Calculated properties

r2SCAN+U gives BaCr(CO3)2 (I4/m) a largest atomic moment of 2.85 μB, a magnetisation of 0.00 T and a lead of parallel spins over the best other order of -328 meV per magnetic atom.

PBE gives Sr2Pt2In (C2/c) a volume of 25.8 Å³/atom. In the lab, Sr2Pt2In (C2/c) shows a volume of 24.86 Å³/atom (diffraction).

r2SCAN gives Lu2IrO5 (C2/m) a bulk modulus of 173 GPa.

r2SCAN+rVV10 predicts that NaNi3Be2Sb2 (R-3m) has a volume of 15.6 Å³/atom.